First-principles data

Crystal  Symmetry  System  Functional  Remark  Calculated direct band gap [eV]  experimental value
rhombohedral ScGa2AlO6  R3, #146  -  DFT-PBE  -  3.830  -
Hf2Sn2TeS3Se4  -  ultrathin sheet, in-plane strain: +2%, biaxial  DFT-r2SCAN  -  0.605  -
trigonal PbSi3C4  P3m1, #156  uniaxial ε_[11-20] = +1.5%, ε⊥ = 0  DFT-PBEsol  -  1.102  -
cubic LaAlO3  Pm-3m  +1.5% biaxial strain in the (001) plane  HSE06@PBE  -  5.119  unstrained LaAlO3 (perovskite, R-3c): band gap = 5.6 eV
rhombohedral PbZn4SeTe4  R3m, #160  -  DFT (LDA)  -  0.573  -
tetragonal ordered In0.5Al0.5N  I-42d, #122  -  mBJ  -  2.395  In0.5Al0.5N (alloy, wurtzite, P63mc): optical gap = 2.56 eV (film, sputtered on sapphire, degenerate n-type 10^20-10^21 cm-3, Burstein-Moss shifted)
ScIn3Al2N6  Cm  -  SCAN  -  1.725  -
rhombohedral Sc3In3GaN7  R3m, #160  -  SCAN  -  1.335  -
monoclinic lithium gallium sulfide  P2_1, #4  -  HSE06@PBE  -  3.526  LiGaS2 (Pna21): band gap = 4.15 eV
monoclinic CdHg2ZnS4  Cm, #8  shear strain of +4.5% between the [010] and [100] directions  PBEsol0  -  1.812  -
tetragonal PbZnTe2  P-4m2, #115  -  DFT (LDA)  doubtful: the gap is so narrow that the bands may be crossed or inverted  1.167  -
rutile titania  -  uniaxial ε_[001] = +2.4%, ε⊥ = 0  GW (G₀W₀@PBE)  -  2.983  unstrained TiO2 (rutile, P42/mnm): smallest direct gap = 3.2 eV
monoclinic ordered In0.5Ga1.5O3  Cm, #8  uniaxial ε_[001] = +2.4%, ε⊥ = 0  HSE06@PBE  -  3.159  In0.5Ga1.5O3 (alloy, monoclinic beta-Ga2O3 type (dominant), C2/m): band gap = 4.55 eV (film)
rutile GeO2  P42/mnm  at 5 GPa  PBE+D3  -  1.319  GeO2 (rutile, P42/mnm) at ambient pressure: band gap = 4.68 eV
phenacite-type germanium(IV) nitride  -  P63/m before relaxation  WC  -  1.886  -
W2SSe3  P3m1  +1% uniaxial strain along [1-100]  GFN1-xTB (tight binding)  -  1.600  -